GdBaCl₅ in C2/c, no. 15; PBEsol ΔSCF, scaled to measurement; estimated lowest 4f→5d absorption energy of Ce³⁺ 3.54 eV
SrLu2O4 in Pnma, site: Sr; r2SCAN+U ΔSCF, scaled to measurement; estimated lowest 4f→5d absorption energy of Ce³⁺ 3.00 eV
Gd₄Si₂O₇Se₃ in I4₁/amd, no. 141; PBEsol ΔSCF, scaled to measurement; estimated lowest 4f→5d absorption energy of Ce³⁺ 3.58 eV
GdF3 in Fm-3m; r2SCAN+U ΔSCF, scaled to measurement (remark: in a strongly distorted host); estimated lowest 4f→5d absorption energy of Ce³⁺ 5.23 eV
ZnCa₅O₆ in C2/m, no. 12; r2SCAN+U ΔSCF, scaled to measurement; estimated lowest 4f→5d absorption energy of Ce³⁺ 2.47 eV
CaFe2O4-type strontium yttrium oxide, site: Sr; PBEsol ΔSCF, scaled to measurement; estimated lowest 4f→5d absorption energy of Ce³⁺ 2.91 eV
Al₂MgCa₄Si₃O₁₄ in P1, no. 1; r2SCAN+U ΔSCF, scaled to measurement; estimated lowest 4f→5d absorption energy of Ce³⁺ 3.46 eV
monoclinic strontium aluminate; r2SCAN+U ΔSCF, scaled to measurement; estimated lowest 4f→5d absorption energy of Ce³⁺ 3.69 eV
Sr₂SF₂ in P3̄m1, no. 164; r2SCAN+U ΔSCF, scaled to measurement; estimated lowest 4f→5d absorption energy of Ce³⁺ 3.41 eV
GdCsSiS₄ in P2₁2₁2₁, no. 19; r2SCAN+U ΔSCF, scaled to measurement; estimated lowest 4f→5d absorption energy of Ce³⁺ 2.93 eV
CdSrGeS₄ in Ama2, no. 40; r2SCAN+U ΔSCF, scaled to measurement; estimated lowest 4f→5d absorption energy of Ce³⁺ 3.14 eV
SrAs2O6 in P-31m; r2SCAN+U ΔSCF, scaled to measurement; estimated lowest 4f→5d absorption energy of Ce³⁺ 3.76 eV
scheelite-type BaMoO4 in I41/a; r2SCAN+U ΔSCF, scaled to measurement; estimated lowest 4f→5d absorption energy of Ce³⁺ 3.70 eV
SrZnOSe in P63mc; r2SCAN+U ΔSCF, scaled to measurement; estimated lowest 4f→5d absorption energy of Ce³⁺ 3.29 eV
calcium thiosilicate (Ca₂SiS₄) in Pnma, no. 62; PBEsol ΔSCF, scaled to measurement; estimated lowest 4f→5d absorption energy of Ce³⁺ 2.79 eV
Ba4Ta2O9 in P63/m; r2SCAN+U ΔSCF, scaled to measurement; estimated lowest 4f→5d absorption energy of Ce³⁺ 3.22 eV
Ga₂Y₄O₉ in P2₁/c, no. 14; PBEsol ΔSCF, scaled to measurement; estimated lowest 4f→5d absorption energy of Ce³⁺ 3.15 eV
Ca₄NF₅ in Immm, no. 71; PBEsol ΔSCF, scaled to measurement; estimated lowest 4f→5d absorption energy of Ce³⁺ 2.67 eV
LuLi₃Cl₆ in C2, no. 5; r2SCAN+U ΔSCF, scaled to measurement; estimated lowest 4f→5d absorption energy of Ce³⁺ 3.60 eV
β-barium tetraborate; r2SCAN+U ΔSCF, scaled to measurement; estimated lowest 4f→5d absorption energy of Ce³⁺ 4.15 eV
Sr₂H₂Te in P3̄m1, no. 164; r2SCAN+U ΔSCF, scaled to measurement; estimated lowest 4f→5d absorption energy of Ce³⁺ 2.27 eV
MgLuKSe₃ in Cmcm, no. 63; r2SCAN+U ΔSCF, scaled to measurement; estimated lowest 4f→5d absorption energy of Ce³⁺ 2.60 eV
GdBrF2 in R-3m; r2SCAN+U ΔSCF, scaled to measurement; estimated lowest 4f→5d absorption energy of Ce³⁺ 4.77 eV
Ba₄B₁₁O₂₀F in Cmc2₁, no. 36; r2SCAN+U ΔSCF, scaled to measurement; estimated lowest 4f→5d absorption energy of Ce³⁺ 4.04 eV
LuAP (LuAlO₃) in Pnma, no. 62; r2SCAN+U ΔSCF, scaled to measurement; estimated lowest 4f→5d absorption energy of Ce³⁺ 4.16 eV
Al₃Sr₃N₅ in P1̄, no. 2; PBEsol ΔSCF, scaled to measurement; estimated lowest 4f→5d absorption energy of Ce³⁺ 2.33 eV
LuAG garnet; r2SCAN+U ΔSCF, scaled to measurement; estimated lowest 4f→5d absorption energy of Ce³⁺ 2.77 eV
Cs2RbYBr6 in Fm-3m; r2SCAN+U ΔSCF, scaled to measurement; estimated lowest 4f→5d absorption energy of Ce³⁺ 3.52 eV